Simulation summary

With PBEsol+D3, we obtain for Ba2BiSbO6 (Fm-3m) (-1.2% biaxial strain in the (001) plane) an elastic strain energy of 4.427 meV atom⁻¹ and a ⟨σ_∥⟩ (tension positive) of -3.889 GPa.
Calculations on a sheet of GeBiSbTe4 with WC yield a computed minimum direct band gap of 0.595 eV.
With vdW-DF-cx, we obtain for MoN2Zr (#187) (+1% isotropic strain within the (0001) plane) (remark: without LO-TO splitting) a highest optical phonon frequency at Γ of 588 cm-1.
With LDA, we obtain for w-boron nitride (#186) (+1.2% strain applied along the [1-100] axis) an electron effective mass m* of 0.41 m_e.
Calculations on ordered K2Se0.25S0.75 (#221) with MACE-MPA-0+D3(BJ) (machine-learned potential) yield a softest optical mode frequency at q = 0 (negative if unstable) of 68.87 cm-1.
With PET-OMat-S (machine-learned potential), we obtain for BMo3 (#63) a softest optical mode frequency at q = 0 (negative if unstable) of 136.7 cm-1.
With rev-vdW-DF2, we obtain for SnGe7Se5Te3 (Pm) (+1.5% biaxial strain in the (001) plane) a lattice constant a of 8.955 Å, a cell parameter along the b axis of 4.124 Å, a lattice parameter c of 12.29 Å, a mass density of 5.521 g/cc, a ⟨d_NN⟩ of 2.654 Å and a min. Se–1NN distance of 2.559 Å.
Calculations on ordered InSb0.75P0.25 (#215) with PET-OMAD-S (machine-learned potential) yield a bulk modulus K of 47 GPa.
With PBE, we obtain for Al7As2P4Sb (#1) (lattice fixed to that of Ga7P4As2Sb) a hole eff. mass (directional harmonic avg.) of 0.354 m_e.
With PBE, we obtain for In3P2Sb (#119) (-1.5% biaxial strain parallel to (110), zero out-of-plane strain) an elastic strain energy of 4.653 meV atom⁻¹ and a ⟨σ_∥⟩ (tension positive) of -1.741 GPa.
Calculations on ordered Sn0.0625Si0.4375Ge0.5 (#115) with PET-OMAD-S (machine-learned potential) yield a bulk modulus K of 72 GPa.
With PBEsol, we obtain for GaN5Sr6 (#193) (+3% isotropic strain within the (0001) plane) a lattice constant a of 6.829 Å, a lattice parameter c of 12.75 Å, a mass density of 4.293 g/cc, a ⟨d_NN⟩ of 2.370 Å, a min. Sr–1NN distance of 2.598 Å and a maximum first-shell bond length around strontium of 2.653 Å. When unstrained GaN5Sr6 (P63/mcm) is measured, a = 6.667, c = 13 Å (173 K, diffraction).
With WC, we obtain for In5Ga3P3Sb5 (Pm) (remark: doubtful: it includes the strain energy of another functional's geometry) a ΔE_f of -0.10 eV/atom.
With PBEsol, we obtain for wurtzite-derived MoN4Zn3 a volume per atom of 12.0 Å³ per atom. As measured, it has a volume of 12.33 Å³/atom (295 K, diffraction).
Calculations on Ba2LaO6Ta (#148) (+4.5% biaxial strain parallel to (0001), zero out-of-plane strain) with r2SCAN yield a softest optical mode frequency at q = 0 (negative if unstable) of 54.61 cm-1.
Calculations on Hf2ZrTiSi4 (Pmm2) with r2SCAN yield a density of states N(E) averaged over approximately E_F ± 0.2 eV of 0.398 states/eV per atom.
With PBEsol, we obtain for AlO6Sc2Y (#187) a volume per atom of 12.1 Å³ per atom.
Calculations on Fe2K2O7Zn4 (#136) with PBE+U yield a maximum spin magnetic moment on a single atom of 3.680 Bohr magnetons.
With SevenNet-0 (machine-learned potential), we obtain for K2VNbO6 (P4/mmm) a C44 of 82.97 GPa, a Poisson's ratio (Hill) of 0.258, an aggregate compressional wave velocity V_P of 8.492 km/s, an isotropic aggregate V_S of 4.852 km/s and a Debye temperature Θ_D from the average sound velocity of 691.8 K.
Calculations on orthorhombic La2O5Ti with r2SCAN yield a computed band gap E_g of 3.84 eV.
With PBEsol, we obtain for TaNbCo6 (P4/mmm) (-1.6% biaxial strain in the (001) plane) a lattice constant a of 5.000 Å, a lattice parameter c of 3.649 Å, a mass density of 11.42 g/cc, a ⟨d_NN⟩ of 2.498 Å, a min. Nb–1NN distance of 2.500 Å and a maximum first-shell bond length around niobium of 2.538 Å.
With LAK, we obtain for Al3Cu2Ir (#42) (lattice fixed to that of CoCu2Al3) a density of states N(E) averaged over approximately E_F ± 0.2 eV of 0.320 states/eV per atom.
With PBE+D3(BJ), we obtain for antimony (Sb) (#194) a Debye temperature Θ_D from the average sound velocity of 190.2 K. Experiment gives Sb (R-3m) a Debye temperature of 200 K (0 to 300 K, approximate value).
With PBE, we obtain for CsCl-type cesium iodide (#221) a Poisson's ratio (Hill) of 0.266, an aggregate compressional wave velocity V_P of 2.013 km/s, an isotropic aggregate V_S of 1.136 km/s and a Debye temperature Θ_D from the average sound velocity of 101.5 K. Experiment gives CsI (Pm-3m) a Poisson's ratio of 0.27 (cubic, 293 K, polycrystalline average calculated from single-crystal elastic data), a longitudinal speed of sound of 2.212 km/s (CsCl structure, polycrystal, derived from elastic constants and density, VRH average), a transverse speed of sound of 1.276 km/s (CsCl type, 286 K, Hill average from single-crystal constants, ultrasonic pulse) and a Debye temperature of 115 K (from elastic constants).